Calculated properties

crystal, symmetry, system, functional, remark, result, experiment
PbSiAs2, I-42d, -, PBEsol, -, density of states within about 0.2 eV of the Fermi level 0.044 states/eV per atom, -
SrPb2SiCl2, Immm, -, rVV10, -, lowest optical phonon at the zone centre (negative if imaginary) 36.79 cm⁻¹, -
MgScPtCu, F4̄3m, -, PBEsol, -, volume 16.1 Å³ per atom, -
Mg2Y2Cu2As3P, Cm, -, MACE-MPA-0 (machine-learned potential), -, bulk modulus 62 GPa, -
YOF, Pnma, -, HSE06, -, calculated band gap 7.40 eV, YOF (R-3m): band gap = 7.2 eV (powder)
AgCu, Pm3̄m, -, PBEsol, without LO-TO splitting, highest zone-center phonon frequency 200 cm⁻¹, -
KTlS₂, P6̄m2, -, PBEsol, -, bulk modulus 22 GPa, -
Mg₂TaIn, P4/mmm, on the lattice of Mg2HfIn, LDA, -, density of states within about 0.2 eV of the Fermi level 0.446 states/eV per atom; mean Fermi velocity 4.646 10⁵ m/s, -
ZrGe, F-43m, -, HSE06, -, calculated smallest direct gap 0.549 eV, -
TiPt₂S₂Se₄, P3m1, -, revTPSS, -, density of states within about 0.2 eV of the Fermi level 0.232 states/eV per atom, -
Hf₃Nb₅Ru₄, I4/mmm, "+2% uniaxial strain along [001], other dimensions held", HSE06, -, density of states within about 0.4 eV of the Fermi level 0.440 states/eV per atom, -
A15 Nb₃Ge, -, -, PBEsol, -, volume 16.6 Å³ per atom, volume = 17.25 Å³/atom (diffraction)
Mo3Rh2Co, P-6m2, at 8 GPa, HSE06, "doubtful: the run may have ended in a false, metastable or unconverged electronic or spin state", lowest optical phonon at the zone centre (negative if imaginary) -453.1 cm⁻¹, -
Hf₂TaAl, P4/mmm, -, PBEsol, -, bulk modulus 135 GPa, -
BaPt3P, P4mm, -, LDA, -, formation energy -0.80 eV per atom, -
Ba₂Ru₂RhAuB₄, C222, -, PET-OMat-S (machine-learned potential), -, shear modulus (Hill average) 46.48 GPa; Young's modulus (Hill average) 117.8 GPa; Poisson's ratio (Hill average) 0.268; longitudinal speed of sound in a polycrystal 4.431 km/s; transverse speed of sound in a polycrystal 2.497 km/s; elastic Debye temperature 314.0 K, -
Ca₂MgNSb, P4/mmm, -, HSE06, -, volume 20.7 Å³ per atom, -
HfTaW₂Si₂, Fmm2, -, r2SCAN, -, electron-phonon coupling constant λ 0.775; electrons' mean free path at 300 K 2.530 nm, -
Sr₂Sc₂Si₂PN₅, P1, -, MACE-MPA-0+D3(BJ) (machine-learned potential), -, volume 14.9 Å³ per atom, -
In₂Al₂N₃As, Pm, -3% biaxial strain in the (001) plane, HSE06, -, volume 14.7 Å³ per atom, -
NaNCO, R3m, at 2.5 GPa, HSE06@PBE, -, calculated band gap 6.04 eV, -
NaLi₃Be₂Te₂S₂, Cm, -, optB88-vdW, doubtful: it includes the strain energy of another functional's geometry, formation energy -1.02 eV per atom, -
NbPtGa, F-43m, +2% uniaxial strain along [001], PBEsol, -, "energy relative to the unstrained cell 2.840 meV/atom; uniaxial stress, positive in tension 2.636 GPa", -
TlZnInI₂Br₄, C2, -, PET-OMAD-S+D3(BJ) (machine-learned potential), -, volume 32.0 Å³ per atom, -